DFT results

| Crystal | Symmetry | Case | Theory | Remark | Electron effective mass m* [m_e] | experiment |
|---|---|---|---|---|---|---|
| zinc-blende CdSe | F-43m, #216 | -0.8% uniaxial strain along [001] | DFT (LDA) | - | 0.05 | CdSe (F-43m): electron mass = 0.119 m_e (film, doped, 10.5 nm, 4.2 K, cyclotron resonance) |
| AlNbO4 | C2/c, #15 | - | DFT (PBEsol) | doubtful | 3.84 | - |
| cubic BAs | - | +3% biaxial strain in the (001) plane | GFN1-xTB (tight binding) | - | 0.39 | - |
| AlBN2 | P-4m2 | +4.5% shear strain between [001] and [100] | DFT (r2SCAN) | - | 0.42 | - |
| rutile SnO2 | P42/mnm | +1.5% biaxial strain in the (001) plane | DFT (LDA) | - | 0.18 | unstrained SnO2 (P42/mnm): electron mass = 0.3 m_e (density-of-states) |
| Cs2Sb2Al2O7 | P-3m1, #164 | - | rev-vdW-DF2 | - | 0.76 | - |
| wurtzite AlSb | - | - | DFT (LDA) | - | 0.15 | AlSb (zincblende, F-43m): electron mass = 0.39 m_e |
| matlockite-type BaFI | P4/nmm, #129 | - | DFT (LDA) | - | 0.44 | - |